DFT results

Calculations on orthorhombic KLaRu2O6 (Amm2) with PBEsol yield a lattice constant a of 7.362 Å, a lattice constant b of 3.215 Å and a lattice constant c of 10.14 Å.
Calculations on the (110) surface of CuSn4 (Ccce) (5.6 Å film) with PBE yield a work function of 4.3 eV.
Experiment gives TaS2 (P-3m1) a work function of 5.2 eV. With rev-vdW-DF2, we obtain for a nanosheet of 1T-TaS2 (N = 2 layers) a work function of 5.3 eV.
Calculations on a sheet of Cu2STe (P4mm) (1 layer) with PBE+D3 (remark: doubtful) yield a density of states within about 0.2 eV of the Fermi level of 0.520 states/eV per atom.